compound & symmetry & lab value & theory & result \\
\hline
PdIn$_3$ & I-4, tetragonal & - & r2SCAN & ρ$_{calc}$ 8.66 g/cm3; crystal binding energy relative to isolated atoms 3.14 eV atom⁻¹; density of states at the Fermi level 0.40 per eV per atom \\
Ta2Ru3 & I4/mmm & - & r2SCAN & shear modulus 91 GPa; modulus of elasticity in tension 243 GPa \\
AgFe$_2$F$_7$(100) slab & P-1, triclinic & - & r2SCAN & E$_{surf}$ 0.42 J/m2 \\
Li$_6$SrPb$_2$O$_6$ & R-3, rhombohedral & - & r2SCAN & net spin moment 0.00 Bohr magnetons per atom \\
Mo2SeS3 & P63/mmc & Mo2SeS3 (alloy, P63/mmc): optical gap 1.79 eV (1 layer, photoluminescence) & HSE06 & computed bandgap energy 1.39 eV \\
Ir$_4$Ge$_3$B & Pm, monoclinic & - & r2SCAN & net spin moment 0.00 Bohr magnetons per atom \\
NaNbN2 & I-42d & - & r2SCAN & ΔE$_f$ -0.97 eV atom⁻¹ \\
CuSn4S8 & F-43m & - & r2SCAN & shear modulus 27 GPa; modulus of elasticity in tension 69 GPa \\